Crystal, Space group, System, Theory, Result, expt.
Cu3AlRh2O6, "C2/m, no. 12", -, DFT-PBEsol, mean Rh–neighbor distance (6 nearest neighbors) 2.032 angstrom; mean Al–neighbor distance (6 nearest neighbors) 1.925 angstrom, -
ordered Ga0.5Al0.5P, "P-4m2, no. 115", -, PET-OMAD-S (machine-learned potential), mean atomic volume 20.3 Å³/atom, -
V3N, "P6_322, no. 182", at the lattice parameters of Ni3N, DFT (r2SCAN), electronic density of states near the Fermi level (within about 0.2 eV) 1.065 states/eV per atom, -
ZnTe, F-43m, -, DFT-PBEsol, bulk modulus K 52 GPa, bulk modulus 51 GPa
tetragonal rutile SnO2, -, -3% biaxial (001) strain at constant perpendicular cell length, PBEsol+D3, minimum optical phonon frequency ω_min at the Γ point (imaginary modes negative) -94.83 cm⁻¹, -
c-BN, -, under an applied pressure of 20 GPa, PET-OMAD-S (machine-learned potential), bulk modulus K 445 GPa, "BN (cubic, F-43m) at ambient pressure: bulk modulus 369 GPa"
L12 Pt3In, Pm-3m, -, MACE-MPA-0 (machine-learned potential), mean atomic volume 16.7 Å³/atom, volume 15.86 Å³/atom (diffraction)
Au, -, under an applied pressure of 8 GPa, DFT-PBEsol, mean atomic volume 16.3 Å³/atom, "Au (Fm-3m) at ambient pressure: volume 16.88 Å³/atom (293 K, diffraction)"